ZnO (zinc oxide) (R3m), -3% (101̄0) biaxial strain by r²SCAN => atomic volume 11.6 Å3/atom [lab value: unstrained ZnO (P63mc): volume = 11.90 Å³/atom (293 K, diffraction)]
BaSrMg2Si2 (P4mm), -1.2% uniaxial strain along [100] by MACE-MPA-0 (machine-learned potential) => atomic volume 27.2 Å3/atom
SrCuNiP₂ (strontium copper nickel phosphide) (C2) by optB88-vdW (remark: doubtful: it includes the strain energy of another functional's geometry) => E_f -0.72 eV atom⁻¹
CsBiTe₂ (cesium bismuth telluride) (R3m) by r²SCAN => single-crystal elastic constant C33 48.48 GPa, single-crystal elastic constant C44 16.12 GPa, ν (Hill average) 0.273, longitudinal acoustic velocity (polycrystalline average) 2.747 km/s, S-wave velocity of the polycrystalline material 1.534 km/s, Debye temperature ΘD from the average sound velocity 146.8 K
MgCo6As4 (P-6m2) by BEEF-vdW => theoretical band gap 0.00 eV
USi3 (Pm-3m) by CHGNet 0.3.0 (machine-learned potential) => longitudinal acoustic velocity (polycrystalline average) 5.253 km/s, S-wave velocity of the polycrystalline material 2.383 km/s, Debye temperature ΘD from the average sound velocity 315.4 K
Sc₂S₃ (scandium sulfide) (Fddd) by r²SCAN => atomic volume 21.4 Å3/atom
GaAl2P3 (P3m1), -0.8% uniaxial strain along [0001] by GFN1-xTB (tight binding) => min. optical phonon freq. at Γ (imag. as negative) 73.24 cm-1
Mg₃HgZnSe₅ (magnesium mercury zinc selenide) (R3m) by HSE06 => theoretical band gap 1.61 eV
tetragonal PtS, +0.75% (001) biaxial strain by PET-OMAD-S (machine-learned potential) (remark: without LO-TO splitting) => highest optical phonon frequency at Γ 459 cm-1
Li₂LuMnSe₄ (lithium lutetium manganese selenide) (P2/m) by PBEsol => density of states within about 0.2 eV of the Fermi energy 0.227 states/eV per atom, spin polarization ratio near the Fermi energy 99.70 %, max. atomic spin moment ms 3.661 Bohr magnetons
TaWMo4CuIr (Pmm2), +2% biaxial strain in the (010) plane by PBEsol => strain energy 19.81 meV per atom, direction-averaged in-plane stress σip (positive for tension) 10.19 GPa
TiWO₅ (titanium tungsten oxide) (Pmc2₁), uniaxially strained by +0.75% along [100] by vdW-DF2 (remark: doubtful) => direction-averaged hole mass mh (harmonic mean) 4.342 m_0
BiLa₄As₂Te (P2/m) by PET-MAD-S 1.6 (machine-learned potential) => GH 33.53 GPa, polycrystalline Young's modulus (Hill) 82.97 GPa, ν (Hill average) 0.237, longitudinal acoustic velocity (polycrystalline average) 3.818 km/s, S-wave velocity of the polycrystalline material 2.241 km/s, Debye temperature ΘD from the average sound velocity 232.0 K
As₈Te₃ (R3̄m) by r2SCAN+rVV10 => theoretical band gap 0.00 eV
2H-MoTe₂ by vdW-DF-cx => theoretical Eg (direct) 1.010 eV [lab value: smallest direct gap = 1.06 eV (spectroscopic ellipsometry)]
ordered Hf₀.₇₅Zr₀.₂₅O₂ (P4̄m2) by r²SCAN => E_f -3.85 eV atom⁻¹
RhCo6Pt (P-6m2) by PBEsol (remark: without LO-TO splitting) => highest optical phonon frequency at Γ 276 cm-1
CuInSn₂O₆ (copper indium tin oxide) (R3), uniaxially strained by +1% along [112̄0] by r²SCAN => cell length a 5.402 Å, unit cell dimension c 14.69 Å, density 6.821 g/cc, average nearest-neighbor distance ⟨dNN⟩ 2.049 Å, shortest In–neighbor distance in the first coordination shell 2.137 Å, longest In bond length in the first coordination shell 2.293 Å
intermetallic Ca₅Au₄Ga (P4/mmm) by PBEsol => E_f -0.68 eV atom⁻¹
intermetallic MoW₂Al₆ (C222) by EAM (force field) => min. optical phonon freq. at Γ (imag. as negative) -106.3 cm-1
CsNa2TaSe3O (Cm), at 1 GPa by LAK => me* 1.67 m_0
Y₂SnTe₄ (yttrium tin telluride) (Cm), at 1 GPa by GLLB-SC => direction-averaged hole mass mh (harmonic mean) 0.686 m_0
TaPtTe4 (P2/m) by r2SCAN+D3(BJ) => mean Te-site bond distance (CN = 3) 2.752 Å
hexagonal La₂O₃, +4.5% [11̄00]/[0001] shear strain by HSE06 => average nearest-neighbor distance ⟨dNN⟩ 2.423 Å, shortest O–neighbor distance in the first coordination shell 2.358 Å, longest O bond length in the first coordination shell 2.813 Å
Zn₃Cd₃Se₅Te (P3m1), +0.8% (0001) biaxial strain by GLLB-SC => me* 0.10 m_0
Cs₂RbBiF₆ (cesium rubidium bismuth fluoride) (Fm3̄m) by SOGGA => atomic volume 23.3 Å3/atom [lab value: volume = 22.96 Å³/atom (diffraction)]
AlYO₂S (P4mm), -3.6% (001) biaxial strain by LAK => lowest photon energy hν with α ≥ 10 μm⁻¹ 4.979 eV, reflectance at 589 nm 12.93 %, 589 nm refractive index 2.123, optical extinction coefficient at a wavelength of 589 nm 0.000, 193 nm refractive index 2.807, optical extinction coefficient at a wavelength of 193 nm 0.768
HgPb₄S₃Se₂ (I4/mmm) by HSE06 => theoretical Eg (direct) 1.002 eV, median photon energy of the optical transitions 3.281 eV
TeSe₂ (P2₁) by r2SCAN+D3(BJ) => atomic volume 31.2 Å3/atom
ZnV₂O₆ (zinc vanadium oxide) (C2), uniaxially strained by -1% along [100] by PBEsol => strain energy 0.230 meV per atom, σ_uniaxial (tensile > 0) -0.316 GPa
AuAgBr5 (C2/m) by EV93 => density of states within about 0.2 eV of the Fermi energy 0.311 states/eV per atom